First-principles data

When Zr2Zn3In in Pmm2 is calculated with AM05, the computed band-gap energy is 0.00 eV.

We ran HSE06 on alpha-boron ((0001) biaxial strain, ε_∥ = +2.4%, ε_⊥ = 0) and found that its computed band-gap energy is 2.48 eV. In experiments on unstrained B (β (rhombohedral), R-3m), the band gap is 1.6 eV.

When rhombohedral In4NP2As in R3m, No. 160 (at p = 8 GPa) is calculated with HSE06, the computed band-gap energy is 0.00 eV.

We ran HSE06+D3(BJ) on monoclinic gallium(II) telluride (uniaxial strain ε = +4.5% along [010]) and found that its computed band-gap energy is 1.21 eV. In experiments on unstrained GaTe (C2/m), the band gap is 1.67 eV (optical absorption and photoluminescence).

We ran DD-RSH-CAM on 2H-tin(IV) sulfide in P-3m1, No. 164 (uniaxial ε_[11-20] = +2.4%, ε_⊥ = 0) and found that its computed band-gap energy is 2.33 eV. In experiments on unstrained SnS2 (2H, P-3m1), the band gap is 2.2 eV (indirect).

When monoclinic gallium sesquisulfide (uniaxial strain ε = -0.5% along [010]) is calculated with M11, the computed band-gap energy is 7.83 eV. In the lab, unstrained Ga2S3 (Cc) shows a band gap of 3.2 eV.

When In6AlP7 in I-4m2 is calculated with revM11 (remark: doubtful: the k-mesh, or the interpolation on it, may be too coarse), the computed band-gap energy is 8.39 eV.

We ran PBEsol on trigonal InGaAlN3 in P3m1, No. 156 and found that its computed band-gap energy is 0.78 eV.